| formula | space group | method | remark | theoretical E_gap [eV] | experiment |
|---|---|---|---|---|---|
| LiMn3I8 | R-3m | HSE | - | 0.00 | - |
| tetragonal In2GeSe | I-42d | HSE | - | 0.49 | - |
| tetragonal AgHg2InTe4 | I-42m | HSE | - | 0.43 | - |
| rhombohedral Ca2Hf7O16 | R-3 | DD-RSH-CAM with spin-orbit coupling | - | 7.10 | - |
| monoclinic RbTlGeS3 | C2/m | G0W0 with spin-orbit coupling | - | 3.23 | - |
| monoclinic LaVN3 | C2/m | r²SCAN | - | 0.20 | - |
| rhombohedral ordered InTe0.5Se0.5 | R3m | HSE | - | 0.80 | - |
| tetragonal Li2MgSiSe4 | I-42m | HSE | - | 3.39 | - |
| K10Co4O9 | P1 | r²SCAN+U | - | 2.09 | - |
| Hg2Sb2O7 | Fd-3m | r²SCAN+rVV10 | - | 0.54 | - |
| rhombohedral CdInAsS | R3m | HSE | - | 0.86 | - |
| rhombohedral aluminium monoselenide | R3m | G0W0 with spin-orbit coupling | - | 2.21 | - |
| 1:2 ordered perovskite barium magnesium niobium oxide | - | r²SCAN | - | 3.30 | - |
| monoclinic CaGa2As2 | P2/m | HSE | - | 1.04 | - |
| tetragonal Sb2O(SO4)2 | P4_12_12 | r²SCAN | - | 4.78 | - |
| tetragonal Mg2SnSiP4 | I-4 | DD-r²SCANH with spin-orbit coupling | - | 2.54 | - |
| monoclinic BaBi2O4 | C2/m | DD-r²SCANH with spin-orbit coupling | - | 4.30 | - |
| rhombohedral TiV2C2 | R-3m | r²SCAN | - | 0.00 | - |
| tetragonal S12A7 | I-4 | PBE0 | - | 3.65 | - |
| CaCuSn | Imm2 | r²SCAN | - | 0.00 | - |
| rhombohedral KZn2(BO3)Br2 | R32 | TASK | - | 5.92 | optical gap = 6.01 eV (UV absorption edge) |
| AgZn2AlSe4 | I-42m | HSE | - | 2.26 | - |
| CsPbI3 | Pnma | HSE06+D3 | - | 3.18 | - |
| cubic ordered Mg0.75Cd0.25Te | P-43m | HSEsol | - | 2.69 | Mg0.75Cd0.25Te (alloy, F-43m): band gap = 2.8 eV (film) |
| ZrNbO4 | C2/m | HSE | - | 1.11 | - |
| tetragonal Ba3Zr2O7 | I4/mmm | HSE | - | 4.70 | - |
| orthorhombic BaTm2O4 | Cmcm | HSE | 4f levels left out | 4.42 | - |
| Ba3(BO3)2 | R-3c | HSE | - | 6.02 | - |
| triclinic CsN | P-1 | HSE | - | 0.00 | - |
| monoclinic LiCdInSe3 | Cm | HSE | - | 2.04 | - |
| Ho3ONSe2 | C2/m | r²SCAN+rVV10 | 4f levels left out | 2.44 | - |
| rhombohedral La4Ti2SnO12 | R-3 | DD-RSH-CAM with spin-orbit coupling | - | 6.35 | - |